How well do first-principles methods describe Sr2NiMoO6 (I4/m)?

Lattice constant c. Calculations give 7.923 Å with r2SCAN meta-GGA, 8.024 Å with PBE+U and 7.877 Å with DFT (PBEsol). Experiment gives 7.89 Å and 7.896 Å (diffraction).

Formation energy. Calculations give -2.495 eV/atom with r2SCAN+U, -2.528 eV/atom with r2SCAN meta-GGA, -2.214 eV/atom with DFT (PBE), -2.419 eV/atom with PBE0, -2.511 eV/atom with r2SCAN+U+rVV10, -2.523 eV/atom with PBE+U and -2.588 eV/atom with r2SCAN+rVV10. Measurements give -2418 kJ/mol, or -2.506 eV/atom (formation enthalpy, powder, 298.15 K, drop solution calorimetry).

Volume. Calculations give 12.56 Å³/atom with PBE+U, 12.56 Å³/atom with PET-OMat-S (machine-learned potential), 11.99 Å³/atom with r2SCAN+rVV10, 11.9 Å³/atom with DFT (PBEsol), 12.37 Å³/atom with DFT (PBE), 12.1 Å³/atom with PBE0, 12.11 Å³/atom with r2SCAN meta-GGA, 12.08 Å³/atom with r2SCAN+U+rVV10 and 12.2 Å³/atom with r2SCAN+U. Experiment gives 12.16 Å³/atom (diffraction).

Lattice constant a. Calculations give 5.488 Å with DFT (PBEsol), 5.539 Å with r2SCAN meta-GGA and 5.595 Å with PBE+U. Measurements give 5.549 Å (diffraction), 5.54 Å and 5.547 Å (295 K, neutron powder diffraction).

Néel temperature. Calculations give 43 K with r2SCAN+U. In the lab it is 81.2 K (for Ni, of the Ni moments, by neutron diffraction, on a powder) and 71 K.